Calculated properties

We ran PET-OMat-S (machine-learned potential) on TiPd3Al2 in P-3m1 and found that its C44 is 37.11 GPa. When PtS2 in P-3m1 is calculated with PBE+D3(BJ), the lowest optical-branch frequency at the BZ center (negative for an imaginary mode) is 292.5 cm-1. When Mn3Ni9Ga4 in P4/mmm is calculated with GGA-PBE, the calculated E_gap is 0.0 eV. We ran r2SCAN+D4 on Al3B5As8 in Cm and found that its electronic density of states near the Fermi level (within about 0.4 eV) is 0.065 states/eV per atom. When alpha-Ti in P63/mmc is calculated with WC, the electronic density of states near the Fermi level (within about 0.2 eV) is 1.071 states/eV per atom. We ran MS2 on Mn2SbPb in P-6m2 and found that its calculated E_gap is 0.0 eV. We ran r²SCAN on Co3PtSi4 in R3 and found that its electronic density of states near the Fermi level (within about 0.2 eV) is 0.412 states/eV per atom. We ran PW91 on NiTeSe in P3m1 (+2% [0001] uniaxial strain) and found that its electronic density of states near the Fermi level (within about 0.2 eV) is 0.488 states/eV per atom, its mean carrier speed at the Fermi energy is 5.140 10⁵ m/s, its strain energy per atom is 0.935 meV per atom and its uniaxial stress σ (positive in tension) is 0.793 GPa. We ran r²SCAN on BeZnSTe in Cm (-0.8% equibiaxial strain in (001)) and found that its mean atomic volume is 21 Å3/atom. We ran GGA-PBEsol on TiRu3Al6 in Amm2 (at 20 GPa) and found that its electronic density of states near the Fermi level (within about 0.2 eV) is 0.385 states/eV per atom. When HgF2 in Fm-3m (at 2.5 GPa) is calculated with LDA, the mean atomic volume is 13 Å3/atom. Measurements on HgF2 (Fm-3m) at ambient pressure find a volume of 14.17 Å³/atom (diffraction). When cubic InP in F-43m (+3.6% shear, axes [110] and [001]) is calculated with GW (G₀W₀@PBE), the calculated lowest direct bandgap is 0.886 eV. In the lab, unstrained InP (sphalerite, F-43m) shows a band gap of 1.3 eV.